Computed values

NbRuSi (P-62m); PET-MAD-S 1.6 (machine-learned potential); volume 14.6 Å³ per atom
FeCoPd4Ni5 (Cm), +3% biaxial strain in the (001) plane, other dimensions held; DFT-PBEsol; density of states within about 0.4 eV of the Fermi level 1.192 states/eV per atom; spin polarisation near the Fermi level -61.19 %; largest spin moment on one atom 3.014 μB; energy relative to the unstrained cell 30.08 meV/atom; mean in-plane stress, positive in tension 12.16 GPa
Au4MnSe4 (I-42m); r2SCAN+rVV10; volume 23.2 Å³ per atom
Ti7Co (Pm-3); MACE-MPA-0 (machine-learned potential); elastic constant C11 137.1 GPa; elastic constant C12 109.5 GPa; elastic constant C44 -3.00 GPa
LuBi (Pm-3m); DFT-PBEsol; density of states within about 0.2 eV of the Fermi level 0.920 states/eV per atom
AlBNP (C2/m); r2SCAN+rVV10; lattice constant a 12.46 Å; lattice constant b 3.215 Å; lattice constant c 5.579 Å; density 2.707 g/cm³; mean distance to the nearest neighbour 1.669 Å; β of the conventional cell 114.7 °
Pt2Pd3Si4 (P3m1); DFT (LDA); density of states within about 0.2 eV of the Fermi level 0.414 states/eV per atom
Ag2ZnSiSe2Te2 (C2); DFT-r2SCAN; volume 26.9 Å³ per atom
ZrW2VC4 (C2/m); RPA@r2SCAN (remark: doubtful: the cells may differ in a second way, such as a distortion that only some of them made, so their differences needn't come from the stated change); formation energy -0.32 eV per atom
Li3In2 (R-3m), biaxially strained by -1% in the (0001) plane; DFT-r2SCAN; lattice constant a 4.681 Å; lattice constant c 14.60 Å; density 4.502 g/cm³; mean distance to the nearest neighbour 2.820 Å; shortest distance from Li to its first shell of neighbours 2.781 Å; longest distance from Li to its first shell of neighbours 3.274 Å [lab value: unstrained Li3In2 (R-3m): a = 4.748, c = 14.74 Å (diffraction)]
Sr2NiTeO6 (Immm), spins 120° spiral; DFT-HSE06; computed band gap 3.37 eV [lab value: Sr2NiTeO6 (C2/m): band gap 3.71 eV (powder, 298 K, diffuse reflectance)]
Ag2Ga2Se3S (Fmm2), with the lattice vectors of In2Ga2Se3S; DFT-r2SCAN (remark: doubtful: the cells may differ in a second way, such as a distortion that only some of them made, so their differences needn't come from the stated change); computed smallest direct gap 1.082 eV
Mn2Fe3Ni2 (I4mm), biaxially strained by -2% in the (110) plane; DFT-PBEsol (remark: doubtful); lattice constant a 2.431 Å; lattice constant c 24.11 Å; density 9.208 g/cm³; mean distance to the nearest neighbour 2.398 Å; shortest distance from Ni to its first shell of neighbours 2.420 Å; longest distance from Ni to its first shell of neighbours 2.485 Å
Rb2SBr4 (I4/mmm), shear strain of +1.5% between the [100] and [001] directions; evGW@r2SCAN; computed smallest direct gap 5.185 eV
NaSrHgBi (F-43m); DFT-HSE06; lattice constant a 7.924 Å; density 6.945 g/cm³; mean distance to the nearest neighbour 3.431 Å; shortest distance from Hg to its first shell of neighbours 3.431 Å; longest distance from Hg to its first shell of neighbours 3.431 Å
Ta2NbIr3Ga3 (Amm2); DFT-r2SCAN; formation energy -0.63 eV per atom